Computed values

formula  symmetry  functional  heat of formation [eV atom⁻¹]  experiment
Pt3Al  I4/mcm  PET-OMAD-S (machine-learned potential)  -0.71  Pt3Al (P4/mbm): formation enthalpy = -280 kJ/mol, or -0.7255 eV/atom (quoted from the de Boer 1988 and Pretorius 1991 compilations)